Simulation summary

CaSrZr2O6 (space group P4/mmm) by PBEsol → cell volume per atom 13.9 Å³ per atom
Pb₃Hf₂SnO₉ (space group P4mm) by PBEsol → cell volume per atom 14.0 Å³ per atom
CsPbBr₂I (space group P4/mmm), ε_biax = +0.8% in the (100) plane by PBE+D3 → cell volume per atom 45.8 Å³ per atom
Co₂Si (space group P6₃/mmc), P = 4 GPa by PET-OMAD-S (machine-learned potential) → cell volume per atom 10.1 Å³ per atom; vs lab value: Co2Si (Pnma) at ambient pressure: volume 10.89 Å³/atom (diffraction)
TiCo6Ge6 (space group P6/mmm), -2.4% biaxial strain in the (11-20) plane by PBEsol → cell volume per atom 12.1 Å³ per atom
CdTe, under uniaxial strain of -0.5% in the [001] direction by PET-OMAD-S (machine-learned potential) → cell volume per atom 34.2 Å³ per atom; vs lab value: unstrained CdTe (F-43m): volume 34.01 Å³/atom (diffraction)
GaScO₃ (space group R3̄) by SevenNet-0 (machine-learned potential) → cell volume per atom 11.0 Å³ per atom
BaCaHf₂O₆ (space group I4mm) by r²SCAN → cell volume per atom 14.3 Å³ per atom
AgSbSe₂ (space group P3m1) by r²SCAN → cell volume per atom 30.2 Å³ per atom
Pb₂SnTiO₆ (space group Amm2), ε_biax = -1% in the (001) plane by PET-OMAD-S (machine-learned potential) → cell volume per atom 13.1 Å³ per atom
Mn₂IrCo (space group C2/m) by PBEsol (remark: not the ground state) → cell volume per atom 11.3 Å³ per atom
GeSi₉ (space group Cm), P = 6 GPa by Tersoff (force field) → cell volume per atom 19.2 Å³ per atom
Na₂Mg₂GeSe (space group Pmm2) by PW91 → cell volume per atom 28.4 Å³ per atom
RuFe₂Ni (space group P4/mmm) by PBE → cell volume per atom 12.3 Å³ per atom
Hf₂TiCN₂ (space group P3m1) by PBE → cell volume per atom 11.3 Å³ per atom
beta-tridymite SiO₂ (space group P6₃/mmc) by WC → cell volume per atom 17.4 Å³ per atom; vs lab value: volume 15.23 Å³/atom (diffraction)
HfMoPb2S4 (space group P-6m2), +3% uniaxial strain along [1-100] by optB88-vdW → cell volume per atom 23.5 Å³ per atom
NbSSe (space group R3m) by optB88-vdW → cell volume per atom 21.0 Å³ per atom
HfSiC₂ (space group P4̄m2) by LDA → cell volume per atom 12.7 Å³ per atom
BaPO3 (space group P21/c) by PBEsol → cell volume per atom 17.3 Å³ per atom
TiCu (space group P6̄m2) by EAM (force field) (remark: doubtful: it relaxed to a cell whose proportions differ from the given one's by over 8%) → cell volume per atom 15.1 Å³ per atom; vs lab value: TiCu (P4/mmm): volume 14.08 Å³/atom (diffraction)
SnSiO₄ (space group P4̄2₁m), ε_biax = +0.75% in the (001) plane by MACE-MPA-0 (machine-learned potential) → cell volume per atom 10.3 Å³ per atom
TiCo2 (space group P63/mmc) by PET-OMat-S (machine-learned potential) → cell volume per atom 12.2 Å³ per atom; vs lab value: TiCo2 (Fd-3m): volume 12.55 Å³/atom (diffraction)
MgCd₂Te₃ (space group P3m1), under uniaxial strain of -2.4% in the [112̄0] direction by PBEsol → cell volume per atom 33.7 Å³ per atom